DFT results

Compound, Space group, Case, Theory, Remark, ΔEf [eV/atom], measured
TiZrGe2O8, P2/c, 2/2 superlattice, r2SCAN, -, -2.6, -
Al3RuNi, Cmme, 2/2 superlattice, LDA, doubtful: it includes the strain energy of another functional's geometry, -0.6, -
GaAlPtNiZr8, P4, 2/2 superlattice, PBEsol, -, -0.5, -
IrRu3, P63/mmc, -, PBEsol, -, -0.1, -
GaInZnCu4Mn, P4/mmm, 1/1 superlattice, PBEsol, -, 0.0, -
VHf4, C2/m, -, HSE06, doubtful: it includes the strain energy of another functional's geometry, 0.0, -
Cu2As2SeS, P21/c, 2 + 2 superlattice, MACE-MPA-0 (machine-learned potential), -, -0.2, -
La4GePTe2, Cmmm, -, MS-B86bl, doubtful: it includes the strain energy of another functional's geometry, -1.4, -
Cu2RbCl2I, P21/m, -, r2SCAN, -, -1.1, -
Zn2Rh2Ir2TiTa, P-4m2, 2/2 superlattice, PET-OMat-S (machine-learned potential), -, -0.6, -
Pb2Sn4S4TeSe, Cm, 2 + 2 superlattice, LDA, doubtful: it includes the strain energy of another functional's geometry, -0.5, -
HfSiO4, I41/amd, -, r2SCAN, -, -3.5, "formation enthalpy = -2050 kJ/mol (powder, 298 K, drop solution calorimetry)"
TaFe4Zn, F-43m, -, LDA, -, -0.2, -
Cd2ScLaCs2S6, Amm2, 2/2 superlattice, PET-OMat-S (machine-learned potential), -, -1.4, -
SnNiSr, C2/m, -, SevenNet-0 (machine-learned potential), -, -0.5, -
AuZnNi8Sc2, P-4m2, 1/1 superlattice, r2SCAN, -, -0.4, -